GaAuO$_{2}$ (I$\bar{4}$m2); DFT (r2SCAN); volume: 15 Å3/atom
Sc$_{4}$SbS$_{2}$ (Cmcm); DFT (r2SCAN); magnetic moment per atom: 0.0 μ_B/atom
Mo$_{2}$Hf (Fd$\bar{3}$m); DFT (r2SCAN); E$_{form}$: -0.2 eV per atom; vs experimental value: formation enthalpy = -19.2 kJ/mol (powder, high-temperature direct synthesis calorimetry)
Ru$_{4}$TiSr$_{2}$Ba$_{4}$CsO$_{18}$ (P$\bar{3}$m1); r2SCAN+rVV10; modulus of rigidity: 42 GPa; elastic modulus: 107 GPa
Sn$_{4}$ZnPd$_{9}$Sc$_{5}$(110) slab (I$\bar{4}$); DFT (r2SCAN); E$_{surf}$: 1.3 J/m2
Ag5Bi4Se4S5 (I4/mmm), (001) surface; r2SCAN+rVV10; E$_{surf}$: 0.4 J/m2
Cs$_{8}$S$_{4}$H$_{7}$Se$_{3}$F (Pm); r2SCAN+rVV10; hole self-trapping energy: 0.90 eV; STH level depth: 1.62 eV
SrHf3N4 (R-3m); DFT (r2SCAN); γ (most stable face and termination): 1.10 J/m2; electron work function for the energetically most favorable surface orientation and termination: 3.22 eV
Pt2NiAl (P4/mmm); r2SCAN+rVV10; magnetic moment per atom: 0.2 μ_B/atom
Al$_{2}$O$_{3}$ (aluminium oxide) (R$\bar{3}$); DFT (r2SCAN); volumetric mass density: 3.41 g/cm3; decomposition energy (negative if stable): 190 meV/atom; crystal binding energy relative to isolated atoms: 6.26 eV per atom; vs experimental value: Al2O3 (hexagonal close-packed oxygen (corundum), R-3c): density = 3.96 g/cm³; Al2O3 (rhombohedral, R-3c): cohesive energy = 6.38 eV per atom (atomization enthalpy at 298 K, thermochemical cycle)
CaSe (calcium selenide) (P6$_{3}$/mmc); DFT (r2SCAN); E$_{form}$: -2.3 eV per atom; vs experimental value: CaSe (Fm-3m): formation enthalpy = -368.4 kJ/mol
MoGa6Al7Sb6As7N (R3); r2SCAN+rVV10; modulus of rigidity: 34 GPa; elastic modulus: 89 GPa
NiAs-type SnCu (P6$_{3}$/mmc); DFT (r2SCAN); modulus of rigidity: 42 GPa; elastic modulus: 108 GPa
trirutile-type magnesium bismuthate; r2SCAN+rVV10; magnetic moment per atom: 0.0 μ_B/atom
GdMnSc22Te12Se24 (Pmm2); hybrid DFT (HSE06); computed band gap: 0.1 eV
D022 Ni$_{3}$V (I4/mmm); DFT (r2SCAN); volume: 11 Å3/atom; vs experimental value: volume = 11.14 Å³/atom (diffraction)
Al$_{19}$Pt$_{8}$Y$_{3}$(10$\bar{1}$1) slab (P6$_{3}$/mmc); DFT (r2SCAN); E$_{surf}$: 1.7 J/m2
(NH4)4KMgZn6In2F21 (C2), (31-1) surface; DFT (r2SCAN); E$_{surf}$: 0.4 J/m2
HgMgBa$_{2}$P$_{2}$F$_{2}$ (P$\bar{4}$m2); r2SCAN+rVV10; volume: 22 Å3/atom
Al$_{2}$Au$_{4}$Re$_{2}$Si (I4/mmm); DFT (r2SCAN); K$_{0}$: 184 GPa
In$_{3}$SbO$_{7}$ (P$\bar{1}$); DFT (r2SCAN); magnetic moment per atom: 0.0 μ_B/atom
MoAs2S (P-1), (001) surface, slab: large; DFT (r2SCAN); r2SCAN-calculated hydrogen adsorption energy ΔE_H: -0.65 eV; energy of adsorption of OH (r²SCAN meta-GGA): -0.37 eV; r2SCAN adsorption energy of H relative to that of OH: -0.28 eV
GeSi$_{2}$O$_{6}$ (Pnma); r2SCAN+rVV10; volumetric mass density: 4.94 g/cm3; decomposition energy (negative if stable): 115 meV/atom; crystal binding energy relative to isolated atoms: 5.95 eV per atom
Ni2Cu2Zn3Sn (I-42d), (110) surface; DFT (r2SCAN) (remark: on (110), next to Cu, Ni and Zn); E$_{ads}$(dissociated H$_{2}$, adjacent fragments, r2SCAN): -0.51 eV